## chalcopyrite silver indium sulfide
optB88-vdW results
volume: 25.5 Å³ per atom
experiment: volume = 24.16 Å³/atom (diffraction)

## lithium thiogallate (space group #115)
PBEsol+D3(BJ) results
formation energy: -1.11 eV per atom

## Hf2CrN (space group #166)
HSE06 results
net magnetic moment: 1.08 μB per atom

## InGa2AlAs4 (space group Cm)
PET-OMAD-S (machine-learned potential) results
formation energy: -0.30 eV per atom

## ScAl4AgSe8 (space group #160)
PBEsol results
calculated band gap: 0.38 eV

## Pb6S5 (space group #12)
revTPSS results
calculated band gap: 0.00 eV

## Sn2Ge3S2Te3 (space group #8)
AM05 results
remark: doubtful: it includes the strain energy of another functional's geometry
formation energy: -0.18 eV per atom

## BaSrZnAsSb (space group #6)
PBEsol results
volume: 31.8 Å³ per atom

## lithium indium oxide (space group #166)
PBEsol results
remark: without LO-TO splitting
highest zone-center phonon frequency: 486 cm⁻¹

## ZnFeP2O7 (space group P1)
PBEsol results
formation energy: -1.90 eV per atom

## dicobalt nitride (space group #58)
HSE06 results
lowest optical phonon at the zone centre (negative if imaginary): 153.0 cm⁻¹

## In2IBr (space group #12)
LDA results
remark: doubtful: it includes the strain energy of another functional's geometry
formation energy: -0.65 eV per atom

## PdPt5Ag2 (space group Immm), +1.6% uniaxial strain along [001]
HISS results
volume: 15.5 Å³ per atom

## chalcopyrite beryllium silicon nitride (space group #122), under 2.5 GPa
HSE06 results
calculated band gap: 4.89 eV

## Y2Mn3RuSi4 (space group C222)
MACE-MPA-0 (machine-learned potential) results
transverse speed of sound in a polycrystal: 3.373 km/s
elastic Debye temperature: 441.4 K

## Pd4NiAu (space group #123)
r2SCAN-L results
remark: doubtful
net magnetic moment: 0.32 μB per atom

## SrTa2O6 (space group C2/m), +1.2% shear strain between [100] and [010]
PET-OMAD-S+D3(BJ) (machine-learned potential) results
energy relative to the unstrained cell: 0.276 meV/atom
shear stress: 0.513 GPa

## ilmenite-type lithium niobate, (0001) biaxial strain, ε = +1%
PET-OMat-S (machine-learned potential) results
volume: 11.8 Å³ per atom
experiment: unstrained LiNbO3 (R-3): volume = 11.26 Å³/atom (diffraction)

## epsilon-iron monosilicide (space group #198)
PET-OMAD-S (machine-learned potential) results
remark: without LO-TO splitting
highest zone-center phonon frequency: 467 cm⁻¹
experiment: highest zone-centre phonon = 436 cm⁻¹ (cubic B20, Raman scattering)

## L12 Pd3Sn (space group #221), (001) biaxial strain, ε = +2.4%
r²SCAN results
lowest optical phonon at the zone centre (negative if imaginary): 85.28 cm⁻¹

## Zn2Cd2SSe2Te (space group #8)
PBEsol results
bulk modulus: 56 GPa

## Rb4Au4SeS3 (space group Imm2)
r2SCAN50 results
calculated band gap: 5.27 eV

## MgHgS2 (space group #26)
LDA results
energy relative to the P-4m2 structure: -0.68 meV/atom

## InAl3N3As (space group #6)
TASK results
calculated band gap: 0.00 eV

## Ag2MnSnS4 (space group I-42m)
PBEsol results
remark: doubtful: the gap is so narrow that the bands may be inverted
mean electron effective mass: 0.11 electron masses

## MgSe2 (space group Pnnm)
PET-OMAD-S (machine-learned potential) results
volume: 22.7 Å³ per atom

## Co5Al2In (space group I4/mmm)
r²SCAN results
volume: 12.4 Å³ per atom

## Ga4In2N2Sb3As (space group P1)
vdW-DF3-opt2 results
density of states within about 0.4 eV of the Fermi level: 0.084 states/eV per atom

## CsLiTiF6 (space group #149)
r²SCAN results
volume: 17.2 Å³ per atom
experiment: CsLiTiF6 (Pbcn): volume = 15.73 Å³/atom (295 K, diffraction)

## Be2Hg2STe3 (space group Pmm2), -3% biaxial strain in the (001) plane
r²SCAN results
remark: without LO-TO splitting
highest zone-center phonon frequency: 510 cm⁻¹

## MgSn5 (space group #65)
r²SCAN results
remark: without LO-TO splitting
highest zone-center phonon frequency: 146 cm⁻¹

## TaPt2 (space group #71)
PBEsol results
density of states within about 0.2 eV of the Fermi level: 0.507 states/eV per atom
mean Fermi velocity: 6.220 10⁵ m/s